{"formula": "K2MoO2S2", "sg": "C2/c", "case": "Te substituting for S, 1 in 8", "xc": "DFT-HSE06", "remark": "doubtful: it includes the strain energy of another functional's geometry", "substitution energy [eV]": 0.99}
{"formula": "ordered MoTe1.5Se0.5", "case": "two-dimensional (2D) nanosheet", "xc": "DFT-HSE06", "calculated band gap [eV]": 1.66}
{"formula": "Hf2CoN2", "sg": "Fmmm", "xc": "DFT-HSE06", "calculated band gap [eV]": 0.00}
{"formula": "Zn3PdY3Si2", "sg": "P-62m", "case": "(10-10) face, film 5.9 angstroms in thickness", "xc": "PET-OMat-S (machine-learned potential)", "surface energy [J/m2]": 1.30}
{"formula": "Ga3NiCa3", "sg": "P-1", "case": "Na_Ca defect (next to 6 Ga and 2 Ni), substitution level 1/12", "xc": "DFT-PBEsol", "density of states within about 0.4 eV of the Fermi level [states/eV per atom]": 0.641}
{"formula": "SnAu2Cu3", "sg": "C2", "xc": "DFT-HSE06", "density of states within about 0.4 eV of the Fermi level [states/eV per atom]": 0.225}
{"formula": "PdIn", "sg": "Pm-3m", "case": "Mg substituting for In, 1 in 16", "xc": "DFT-PBEsol", "density of states within about 0.4 eV of the Fermi level [states/eV per atom]": 0.339}
{"formula": "Nb2GeO6", "sg": "Cc", "xc": "DFT-HSE06", "calculated widest gap near the Fermi level [eV]": 2.837, "calculated gap between filled and empty levels [eV]": 2.837}
{"formula": "YTi2Ir2", "sg": "I4/mmm", "case": "(100) surface, 8.4 Å film", "xc": "DFT (LDA)", "calculated band gap [eV]": 0.00}
{"formula": "matlockite-type CeOCl", "case": "(100) face, film 6.0 angstroms in thickness", "xc": "DFT-PBEsol", "work function [eV]": 2.23}
{"formula": "GaY8Se4S3", "sg": "R-3m", "xc": "PET-OMAD-S (machine-learned potential)", "shear modulus (Hill average) [GPa]": 38.82, "Young's modulus (Hill average) [GPa]": 101.1, "elastic constant C11 [GPa]": 132.7, "elastic constant C12 [GPa]": 47.32, "elastic constant C13 [GPa]": 72.22, "elastic constant C33 [GPa]": 120.1}
{"formula": "AgSbS2", "sg": "P4mm", "case": "(100) face, film 8.2 angstroms in thickness", "xc": "DFT-HSE06", "electron affinity [eV]": 4.31}
{"formula": "CaB2GeO6", "sg": "R-3", "case": "Cr_Ge defect, substitution level 1/4", "xc": "MS-PBEl", "remark": "doubtful: it includes the strain energy of another functional's geometry", "substitution energy [eV]": -0.28}
{"formula": "NiCo2", "sg": "I41/amd", "xc": "PBEsol+DMFT", "largest lasting moment of a d shell in the paramagnet [μB]": 1.025, "largest instantaneous moment of a d shell [μB]": 1.679, "mass enhancement of the quasiparticles": 2.620}
{"formula": "Cu4Hg2Ge2Te7S", "sg": "P1", "xc": "PET-OMAD-S+D3(BJ) (machine-learned potential)", "shear modulus (Hill average) [GPa]": 19.14, "Young's modulus (Hill average) [GPa]": 51.80, "highest zone-centre vibration of the computed cell [cm⁻¹]": 335.8, "energy of mixing from Cu2HgGeS4 and Cu2HgGeTe4 in the Pmn21 structure [meV/atom]": 6.762, "Poisson's ratio (Hill average)": 0.353, "longitudinal speed of sound in a polycrystal [km/s]": 3.492}
{"formula": "wolframite-type ScNbO4", "sg": "P2/c", "case": "Hf substituting for Sc, 1 in 4", "xc": "DFT-PBEsol", "net spin moment of the cell [μB]": 0.982, "largest spin moment on one atom [μB]": 0.193}
{"formula": "Pd7Cr3", "sg": "C2/m", "xc": "PET-OMat-S (machine-learned potential)", "remark": "not the ground state", "volume [Å³/atom]": 14.9}
{"formula": "Bi4Y5S", "sg": "I4/m", "case": "(001) face, film 6.1 angstroms in thickness", "xc": "DFT-r2SCAN", "surface energy [J/m2]": 0.48}
{"formula": "Y3La2SbO8I2", "sg": "I4mm", "xc": "SevenNet-l3i5 (machine-learned potential)", "shear modulus (Hill average) [GPa]": 18.78, "Young's modulus (Hill average) [GPa]": 51.16, "highest zone-centre vibration of the computed cell [cm⁻¹]": 608.8, "energy of mixing from LaY2O4I and LaSb2O4I in the P4/mmm structure [meV/atom]": -23.56, "Poisson's ratio (Hill average)": 0.362}
{"formula": "SmOF", "sg": "R-3m", "xc": "DFT-PBEsol", "calculated band gap [eV]": 0.00}
{"formula": "AgNCO", "sg": "Cmcm", "case": "Si_O defect, x_Si = 12.5%", "xc": "MN15", "remark": "doubtful", "calculated widest gap near the Fermi level [eV]": 2.472, "observed": "undoped AgNCO (Cmcm): optical gap = 4.0 eV (optical)"}
{"formula": "CsKAcBiTe4", "sg": "P2/m", "xc": "DFT-HSE06", "remark": "doubtful", "mean electron mass [m_e]": 0.25}
{"formula": "ZnAs2", "sg": "Pna21", "xc": "DFT (LDA)", "hole mass (harmonic mean over directions) [m_e]": 0.427, "observed": "ZnAs2 (monoclinic, P21/c): hole mass = 2.45 m_e"}
{"formula": "In2Pt5", "sg": "Cccm", "xc": "MS-B86bl", "density of states within about 0.4 eV of the Fermi level [states/eV per atom]": 0.519}